DFT results

## Ba3Ta2Se9 [P21/c], on the r2SCAN+rVV10 structure
r2SCAN0 results
calculated band gap: 2.8 eV
experiment: band gap 1.6 eV (monoclinic Ba3TM2Se9 type, powder, 298 K, UV-vis diffuse reflectance)